We ran r2SCAN on rhombohedral ordered Ga0.125Al0.875As0.5Sb0.5 (R3m, no. 160) and found that its calculated max. energy gap near E_F is 0.869 eV and its calculated highest occupied to lowest unoccupied eigenvalue gap is 0.869 eV.
We ran HSE06 on a neutral Si vacancy (site 1 of 3) in Si9C (I-4) (30-atom cell) and found that its calculated max. energy gap near E_F is 0.349 eV and its calculated highest occupied to lowest unoccupied eigenvalue gap is 0.349 eV.
When Se-site As (site 3 of 3) in trigonal ordered CsLaS0.5Se1.5 (P3m1, no. 156) (on 1 of 12 sublattice sites) is calculated with HSE06, the calculated max. energy gap near E_F is 1.871 eV, the calculated highest occupied to lowest unoccupied eigenvalue gap is 0.000 eV, the net magnetic moment of the simulation cell (spin only) is 1 μB and the max. atomic spin moment m_s is 0.341 μB.
We ran LDA on neutral Ca on the Cd site in monoclinic CaCd2Cs2Te4 (C2/m, no. 12) (36-site supercell) and found that its calculated max. energy gap near E_F is 1.376 eV and its calculated highest occupied to lowest unoccupied eigenvalue gap is 1.376 eV.
We ran HISS on Nb-site Ta (next to 1 As and 5 P) in monoclinic ordered NbAs0.5P0.5 (Pc, no. 7) (on 1 of 16 sublattice sites) (remark: doubtful: the k-points may have missed a band edge, or a crossing of bands) and found that its calculated max. energy gap near E_F is 0.452 eV and its calculated highest occupied to lowest unoccupied eigenvalue gap is 0.452 eV.
We ran HISS on a neutral missing S atom (site 1 of 2) in a sheet of Br2S2Zr (30-site supercell) and found that its calculated max. energy gap near E_F is 2.945 eV and its calculated highest occupied to lowest unoccupied eigenvalue gap is 2.945 eV.
When Ca-site Na in orthorhombic CaMg2O7Ti2 (Imm2, no. 44) (on 1 of 4 sublattice sites) is calculated with HSE06, the calculated max. energy gap near E_F is 3.811 eV and the calculated highest occupied to lowest unoccupied eigenvalue gap is 0.000 eV.
When cubic CrH6K3 (Fm-3m, no. 225) is calculated with r2SCAN, the calculated max. energy gap near E_F is 3.027 eV and the calculated highest occupied to lowest unoccupied eigenvalue gap is 3.027 eV.
Experimentally, SiC (R3m) has a band gap of 3.0 eV (15R, indirect). We ran HSE06 on 15R-silicon carbide and found that its calculated max. energy gap near E_F is 2.878 eV and its calculated highest occupied to lowest unoccupied eigenvalue gap is 2.878 eV.
When Zn-site Cd in stannite CuInS4Zn2 (10% Cd substitution) is calculated with HSE06, the calculated max. energy gap near E_F is 1.997 eV and the calculated highest occupied to lowest unoccupied eigenvalue gap is 1.997 eV.
When an ultrathin sheet of uranyl metaborate is calculated with HISS, the calculated max. energy gap near E_F is 6.272 eV and the calculated highest occupied to lowest unoccupied eigenvalue gap is 6.272 eV.
We ran DD-r2SCANH on Cl-site S in tetragonal Cl4Cs2O2Os (I4/mmm, no. 139) (6.25% S substitution) and found that its calculated max. energy gap near E_F is 4.568 eV, its calculated highest occupied to lowest unoccupied eigenvalue gap is 4.568 eV, its net magnetic moment of the simulation cell (spin only) is 1 μB and its max. atomic spin moment m_s is 0.518 μB.
We ran SG4 on orthorhombic Al2BaSe2Te2 (Cccm, no. 66) and found that its calculated max. energy gap near E_F is 2.043 eV and its calculated highest occupied to lowest unoccupied eigenvalue gap is 2.043 eV.
When monoclinic BaLa2O6Sn (P21/c, no. 14) is calculated with RS-DDH, the calculated max. energy gap near E_F is 5.756 eV and the calculated highest occupied to lowest unoccupied eigenvalue gap is 5.756 eV.
We ran rev-vdW-DF2 on neutral Br on the Cl site in orthorhombic bromine monochloride (Cmcm, no. 63) (32-site supercell) and found that its calculated max. energy gap near E_F is 1.584 eV and its calculated highest occupied to lowest unoccupied eigenvalue gap is 1.584 eV.
When a neutral missing Zn atom (next to 3 Se and 1 Te) in monoclinic Cd4Se5TeZn2 (Cm, no. 8) (36-site supercell) is calculated with HSE06 (remark: doubtful: the moment doesn't fit the electron count, so bands are partly filled on this k-mesh), the calculated max. energy gap near E_F is 1.276 eV, the calculated highest occupied to lowest unoccupied eigenvalue gap is 0.000 eV, the net magnetic moment of the simulation cell (spin only) is 1.499 μB and the max. atomic spin moment m_s is 0.527 μB.
When a neutral missing As atom (site 3 of 4) in monoclinic ordered In0.4Ga0.6P0.2As0.8 (Cm, no. 8) (30-site supercell) is calculated with PBEsol+D3(BJ), the calculated max. energy gap near E_F is 0.527 eV and the calculated highest occupied to lowest unoccupied eigenvalue gap is 0.000 eV.
Measurements on undoped TiS3 (P21/m) find a band gap of 0.9 eV (77 K, photocurrent spectroscopy). We ran GW (G0W0 from r2SCAN) on S-site Co (site 3 of 3) in monoclinic titanium trisulfide (P21/m, no. 11) (on 1 of 24 sublattice sites) and found that its calculated max. energy gap near E_F is 0.515 eV and its calculated highest occupied to lowest unoccupied eigenvalue gap is 0.515 eV.
Measurements on In0.75Ga0.25As (alloy, F-43m) find a band gap of 0.57 eV (13 K, photoluminescence). When orthorhombic ordered In0.75Ga0.25As (Amm2, no. 38) is calculated with HISS, the calculated max. energy gap near E_F is 0.924 eV and the calculated highest occupied to lowest unoccupied eigenvalue gap is 0.924 eV.
When I-site Se in a sheet of strontium hydride iodide (on 1 of 8 sublattice sites) is calculated with HISS, the calculated max. energy gap near E_F is 3.078 eV, the calculated highest occupied to lowest unoccupied eigenvalue gap is 2.155 eV, the net magnetic moment of the simulation cell (spin only) is 1 μB and the max. atomic spin moment m_s is 0.744 μB.
When a neutral Ti vacancy in a sheet of Hf2TiS6 (36-atom cell) is calculated with HISS, the calculated max. energy gap near E_F is 0.777 eV and the max. atomic spin moment m_s is 0.513 μB.
We ran HSE06+D3(BJ) on rhombohedral ordered Hf0.75Ti0.25Se2 (R-3m, no. 166) and found that its calculated max. energy gap near E_F is 0.696 eV and its calculated highest occupied to lowest unoccupied eigenvalue gap is 0.696 eV.
We ran r2SCANh on Na-site Li in monoclinic FNaNiO4S (C2/c, no. 15) (on 1 of 4 sublattice sites) (remark: not the ground state) and found that its calculated max. energy gap near E_F is 4.665 eV, its calculated highest occupied to lowest unoccupied eigenvalue gap is 4.665 eV, its net magnetic moment of the simulation cell (spin only) is 8 μB and its max. atomic spin moment m_s is 1.766 μB.
When orthorhombic ordered In0.25Ga0.75Se (Pmm2, no. 25) is calculated with HSE06+D3(BJ), the calculated max. energy gap near E_F is 1.628 eV and the calculated highest occupied to lowest unoccupied eigenvalue gap is 1.628 eV.
Experimentally, undoped InS (orthorhombic, Pnnm) has a band gap of 1.9 eV. We ran HSE06 on In-site Ti in orthorhombic indium monosulfide (Pnnm, no. 58) (6.25% Ti substitution) and found that its calculated max. energy gap near E_F is 1.028 eV and its calculated highest occupied to lowest unoccupied eigenvalue gap is 0.000 eV.
When Zn-site Li (site 1 of 2) in monoclinic ordered Cd0.4Zn0.6Se (Cm, no. 8) (on 1 of 9 sublattice sites) is calculated with LDA, the calculated max. energy gap near E_F is 0.912 eV and the calculated highest occupied to lowest unoccupied eigenvalue gap is 0.000 eV.
When trirutile O6Ta2V is calculated with PBEsol0 (remark: not the ground state), the calculated max. energy gap near E_F is 1.972 eV, the calculated highest occupied to lowest unoccupied eigenvalue gap is 1.972 eV and the max. atomic spin moment m_s is 2.292 μB.
We ran HSE06 on Ge-site As (site 2 of 3) in rhombohedral Ge7Si4Sn3 (R3, no. 146) (on 1 of 14 sublattice sites) and found that its calculated max. energy gap near E_F is 0.652 eV and its calculated highest occupied to lowest unoccupied eigenvalue gap is 0.000 eV.
When Ga substituting for Sn in Ca2SnGeTe4 (P2/m) (1 in 4) is calculated with HSE06 (remark: doubtful: a missing or small moment may come from starting with too little spin, or none), the calculated max. energy gap near E_F is 1.273 eV and the calculated highest occupied to lowest unoccupied eigenvalue gap is 0.000 eV.
We ran r2SCAN50 on RbCN4HO (P-1) and found that its calculated max. energy gap near E_F is 8.241 eV and its calculated highest occupied to lowest unoccupied eigenvalue gap is 8.241 eV.
When Si-site Nb in CdI2-type silicon disulfide (on 1 of 9 sublattice sites) is calculated with optPBE-vdW, the calculated max. energy gap near E_F is 0.840 eV and the calculated highest occupied to lowest unoccupied eigenvalue gap is 0.000 eV.
When Se-site I in monoclinic S4Se2Sn2Zr (C2/m, no. 12) (on 1 of 12 sublattice sites) is calculated with r2SCAN+D3(BJ), the calculated max. energy gap near E_F is 0.676 eV and the calculated highest occupied to lowest unoccupied eigenvalue gap is 0.000 eV.